DFT results

We ran SevenNet-0 (machine-learned potential) on Ge2 S1 Se1 Te2 (space group No. 12) (remark: doubtful: it relaxed to a cell whose proportions differ from the given one's by over 8%) and found that its mean atomic volume is 27 Å3/atom. When Ge5 N8 Si1 (space group No. 6) (-1% equibiaxial strain in (100)) is calculated with PET-OMAD-S (machine-learned potential), the mean atomic volume is 12 Å3/atom. Experiment gives CdSe (P63mc) a volume of 28.05 Å³/atom (diffraction). When zinc-blende CdSe (space group F-43m) is calculated with bond-order (force field), the mean atomic volume is 28 Å3/atom. When HfTiC2 (space group P4/mmm) is calculated with PET-OMat-S (machine-learned potential), the mean atomic volume is 11 Å3/atom. We ran GGA-PBEsol on Co3 Ge1 Nb3 Si2 Sn1 (space group No. 6) and found that its mean atomic volume is 15 Å3/atom. When TiRh3 (Pm-3m) is measured, the volume is 13.96 Å³/atom (diffraction). We ran PET-OMat-S (machine-learned potential) on L12 TiRh3 and found that its mean atomic volume is 14 Å3/atom. We ran GGA-PBEsol on Cd3 Pt3 Sn2 (space group No. 25) and found that its mean atomic volume is 19 Å3/atom. We ran GGA-PBEsol on MoGeSi (space group P4/mmm) and found that its mean atomic volume is 14 Å3/atom.